Computed values

r2SCAN meta-GGA predicts that Mn1 Pt1 Y1 in Imma has a net moment of 0.0 μB/atom.
r2SCAN meta-GGA gives Ni1 W1 in I4_1/amd a net moment of 0.5 μB/atom.
HSE06 hybrid DFT predicts that Ca2 Li1 N3 Si1 in C2/m has a net moment of 0.0 μB/atom.
r2SCAN meta-GGA gives KNaS in Pnma a net moment of 0.0 μB/atom.
r2SCAN meta-GGA gives CrMnOsAl in F-43m a net moment of 0.0 μB/atom.
r2SCAN meta-GGA gives Be2 Co1 O3 in Cmc2_1 a net moment of 0.0 μB/atom.
r2SCAN meta-GGA predicts that La4 O5 Te1 in I-4 has a net moment of 0.0 μB/atom.
r2SCAN meta-GGA gives Gd3Ru in Pnma (remark: the magnetic order is undecided) a net moment of 5.7 μB/atom.
DFT (PBE) predicts that As2 Ce1 Cu1 in P4/nmm has a net moment of 0.0 μB/atom.
r2SCAN meta-GGA predicts that Ge2 Li1 Mn1 O6 in C2/c has a net moment of 0.0 μB/atom.
HSE06 hybrid DFT gives Cs2CoO3 in C2/m a net moment of 0.0 μB/atom.
r2SCAN+rVV10 predicts that Ba2BiH in P4/nmm has a net moment of 0.0 μB/atom.
r2SCAN meta-GGA predicts that F6 K1 Ta1 in P-31c has a net moment of 0.0 μB/atom.
r2SCAN meta-GGA gives O3 Os1 in Pm-3m a net moment of 0.0 μB/atom.
DFT (PBE) predicts that Cr1 Nb3 S6 in P6_322 has a net moment of 0.3 μB/atom. In experiments on Cr1 Nb3 S6 (P6322), the saturation moment per atom is 0.27 μB (magnetometry).
r2SCANh predicts that Ba3 Cd1 O9 Ta2 in P-3m1 has a net moment of 0.0 μB/atom.
r2SCAN meta-GGA gives NbCoGe in F-43m a net moment of 0.0 μB/atom.
r2SCAN+rVV10 gives K2Se in Pnma a net moment of 0.0 μB/atom.
r2SCAN meta-GGA gives Cu3 F12 Tl4 in Immm a net moment of 0.1 μB/atom.
r2SCAN meta-GGA gives Ba1 Co4 O12 Ra3 in Pmm2 (remark: the magnetic order is undecided) a net moment of 0.2 μB/atom.
r2SCAN+rVV10 gives Ag1 Fe1 Se2 in R3m a net moment of 0.0 μB/atom.
r2SCAN+rVV10 gives K3BSe3 in P21/m a net moment of 0.0 μB/atom.
r2SCAN meta-GGA gives UAu2Al2 in P-3m1 a net moment of 0.0 μB/atom.
r2SCAN+U predicts that Ba1 Fe4 O5 in Immm has a net moment of 0.0 μB/atom.
r2SCAN meta-GGA predicts that Au1 Cs1 Rb4 Sn4 in I-4 has a net moment of 0.0 μB/atom.
r2SCAN meta-GGA gives murdochite (PbCu6O8) a net moment of 0.0 μB/atom.
r2SCAN meta-GGA predicts that Li2CaH4 in Cmcm has a net moment of 0.0 μB/atom.
r2SCAN meta-GGA gives O6 Ra1 Sr1 Th2 in Pmc2_1 a net moment of 0.0 μB/atom.
r2SCAN meta-GGA gives NiBe9 in R3m a net moment of 0.0 μB/atom.
r2SCAN meta-GGA predicts that CoSiP in Pmn21 has a net moment of 0.1 μB/atom.
r2SCAN+rVV10 predicts that wurtz-stannite Li2CdSnS4 has a net moment of 0.0 μB/atom.
r2SCAN meta-GGA gives Ag1 Au1 in Pmma a net moment of 0.0 μB/atom.